Calculated properties

crystal & symmetry & case & method & remark & result & measured \\
\hline
SrGa2Br5Cl & P212121 & window: 120 400 & r²SCAN+rVV10 & - & Raman shift of the strongest line from 120 to 400 cm⁻¹ 180 cm-1; Raman scattering efficiency of the strongest peak in the 120–400 cm⁻¹ range 433.6 10⁻⁹ per cm and steradian; differential Raman cross-section per unit volume summed over all non-LO lines between 120 and 400 cm⁻¹ 811.1 10⁻⁹ per cm and steradian; area of the most intense Raman band in the 120–400 cm⁻¹ range as a percentage of the full-spectrum area 35 %; highest zone-centre vibrational wavenumber excluding the longitudinal-optical (LO) shift 343 cm-1 & - \\
Hg2MoO4 & C2/c & - & r2SCAN & with a line 99% as strong at 157 cm⁻¹ & Raman shift of the strongest line from 120 to 400 cm⁻¹ 295 cm-1 & - \\
SrCaZr2O6 & R3 & window: 120 400 & PBEsol & with a line 86% as strong at 232 cm⁻¹ & Raman shift of the strongest line from 120 to 400 cm⁻¹ 207 cm-1 & - \\
Li2ThC3N6 & #167 & - & r2SCAN & with a line 80% as strong at 262 cm⁻¹ & Raman shift of the strongest line from 120 to 400 cm⁻¹ 130 cm-1 & - \\
Sn3P4O12F6 & #2 & window: 120 400 & r²SCAN+rVV10 & - & Raman shift of the strongest line from 120 to 400 cm⁻¹ 223 cm-1; Raman scattering efficiency of the strongest peak in the 120–400 cm⁻¹ range 66.1 10⁻⁹ per cm and steradian; differential Raman cross-section per unit volume summed over all non-LO lines between 120 and 400 cm⁻¹ 171.9 10⁻⁹ per cm and steradian; area of the most intense Raman band in the 120–400 cm⁻¹ range as a percentage of the full-spectrum area 17 %; highest zone-centre vibrational wavenumber excluding the longitudinal-optical (LO) shift 1173 cm-1 & - \\
I2O5 & #5 & window: 120 400 & PBEsol & - & Raman shift of the strongest line from 120 to 400 cm⁻¹ 121 cm-1; Raman scattering efficiency of the strongest peak in the 120–400 cm⁻¹ range 1042.0 10⁻⁹ per cm and steradian; differential Raman cross-section per unit volume summed over all non-LO lines between 120 and 400 cm⁻¹ 3020.9 10⁻⁹ per cm and steradian; area of the most intense Raman band in the 120–400 cm⁻¹ range as a percentage of the full-spectrum area 14 %; highest zone-centre vibrational wavenumber excluding the longitudinal-optical (LO) shift 782 cm-1 & I2O5 (P21/c): highest zone-centre phonon 834 cm⁻¹ (Raman spectroscopy) \\
K2PoF6 & #162 & window: 120 400 & PBEsol & - & Raman shift of the strongest line from 120 to 400 cm⁻¹ 191 cm-1; Raman scattering efficiency of the strongest peak in the 120–400 cm⁻¹ range 51.8 10⁻⁹ per cm and steradian; differential Raman cross-section per unit volume summed over all non-LO lines between 120 and 400 cm⁻¹ 65.4 10⁻⁹ per cm and steradian; area of the most intense Raman band in the 120–400 cm⁻¹ range as a percentage of the full-spectrum area 31 %; highest zone-centre vibrational wavenumber excluding the longitudinal-optical (LO) shift 502 cm-1 & - \\
Ga2BaBr5Cl & #19 & window: 120 400 & r²SCAN+rVV10 & - & Raman shift of the strongest line from 120 to 400 cm⁻¹ 176 cm-1; Raman scattering efficiency of the strongest peak in the 120–400 cm⁻¹ range 441.1 10⁻⁹ per cm and steradian; differential Raman cross-section per unit volume summed over all non-LO lines between 120 and 400 cm⁻¹ 906.3 10⁻⁹ per cm and steradian; area of the most intense Raman band in the 120–400 cm⁻¹ range as a percentage of the full-spectrum area 34 %; highest zone-centre vibrational wavenumber excluding the longitudinal-optical (LO) shift 328 cm-1 & - \\
Pb2KCl5 & #14 & window: 120 400 & r²SCAN+rVV10 & - & Raman shift of the strongest line from 120 to 400 cm⁻¹ 201 cm-1; Raman scattering efficiency of the strongest peak in the 120–400 cm⁻¹ range 84.9 10⁻⁹ per cm and steradian; differential Raman cross-section per unit volume summed over all non-LO lines between 120 and 400 cm⁻¹ 482.8 10⁻⁹ per cm and steradian; area of the most intense Raman band in the 120–400 cm⁻¹ range as a percentage of the full-spectrum area 11 %; highest zone-centre vibrational wavenumber excluding the longitudinal-optical (LO) shift 221 cm-1 & - \\
TiO(SO4) & Pnma & window: 120 400 & r2SCAN & - & Raman shift of the strongest line from 120 to 400 cm⁻¹ 279 cm-1; Raman scattering efficiency of the strongest peak in the 120–400 cm⁻¹ range 729.8 10⁻⁹ per cm and steradian; differential Raman cross-section per unit volume summed over all non-LO lines between 120 and 400 cm⁻¹ 1284.2 10⁻⁹ per cm and steradian; area of the most intense Raman band in the 120–400 cm⁻¹ range as a percentage of the full-spectrum area 14 %; highest zone-centre vibrational wavenumber excluding the longitudinal-optical (LO) shift 1222 cm-1 & - \\
Rb4N9I & #127 & - & r²SCAN+rVV10 & with a line 92% as strong at 171 cm⁻¹ & Raman shift of the strongest line from 120 to 400 cm⁻¹ 149 cm-1 & - \\
ZnIBr & C2/m & window: 120 400 & r2SCAN & - & Raman shift of the strongest line from 120 to 400 cm⁻¹ 157 cm-1; Raman scattering efficiency of the strongest peak in the 120–400 cm⁻¹ range 355.4 10⁻⁹ per cm and steradian; differential Raman cross-section per unit volume summed over all non-LO lines between 120 and 400 cm⁻¹ 380.2 10⁻⁹ per cm and steradian; area of the strongest Raman peak at 120–400 cm⁻¹ normalized to the total area above 50 cm⁻¹ (LO phonons omitted) 34 %; highest zone-centre vibrational wavenumber excluding the longitudinal-optical (LO) shift 237 cm-1 & - \\
Ga2CaBr5Cl & #62 & window: 120 400 & r²SCAN+rVV10 & - & Raman shift of the strongest line from 120 to 400 cm⁻¹ 186 cm-1; Raman scattering efficiency of the strongest peak in the 120–400 cm⁻¹ range 293.7 10⁻⁹ per cm and steradian; differential Raman cross-section per unit volume summed over all non-LO lines between 120 and 400 cm⁻¹ 808.8 10⁻⁹ per cm and steradian; area of the most intense Raman band in the 120–400 cm⁻¹ range as a percentage of the full-spectrum area 23 %; highest zone-centre vibrational wavenumber excluding the longitudinal-optical (LO) shift 344 cm-1 & - \\
TaLiO3 & #52 & - & r2SCAN & with a line 97% as strong at 228 cm⁻¹ & Raman shift of the strongest line from 120 to 400 cm⁻¹ 162 cm-1 & - \\
Bi3SCl7 & P3m1 & - & r²SCAN+rVV10 & with a line 81% as strong at 229 cm⁻¹ & Raman shift of the strongest line from 120 to 400 cm⁻¹ 270 cm-1 & - \\
MgAs2O4 & #135 & window: 120 400 & r2SCAN & - & Raman shift of the strongest line from 120 to 400 cm⁻¹ 349 cm-1; Raman scattering efficiency of the strongest peak in the 120–400 cm⁻¹ range 152.5 10⁻⁹ per cm and steradian; differential Raman cross-section per unit volume summed over all non-LO lines between 120 and 400 cm⁻¹ 383.9 10⁻⁹ per cm and steradian; area of the most intense Raman band in the 120–400 cm⁻¹ range as a percentage of the full-spectrum area 22 %; highest zone-centre vibrational wavenumber excluding the longitudinal-optical (LO) shift 854 cm-1 & - \\